Crystal & Space group & Case & Functional & Volume per atom [Å3/atom] & measured \\
\hline
VNbC₂ & R3̄m & - & DFT (PBEsol) & 9.9 & - \\
Cd₃ZnS₂Se₂ & Pm & - & PET-MAD-S 1.6 (machine-learned potential) & 25.4 & - \\
MgZn5O6 & P3m1 & +2% biaxial strain in the (0001) plane & CHGNet 0.3.0+D3(BJ) (machine-learned potential) & 12.2 & - \\
CdSnP2 & R3m & - & DFT (PBEsol) & 25.2 & - \\
WGeSi & C2/m & - & DFT (PBEsol) & 14.1 & - \\
NaCl-type sodium bromide & - & - & PET-OMat-S (machine-learned potential) & 27.5 & volume = 26.64 Å³/atom (diffraction) \\
Si₃Ge₇C₂ & Cm & - & DFT (PBE) & 18.7 & - \\
Mo₂S₃Se & P3m1 & uniaxially strained by +3% along [11̄00] & MACE-MPA-0+D3(BJ) (machine-learned potential) & 18.7 & - \\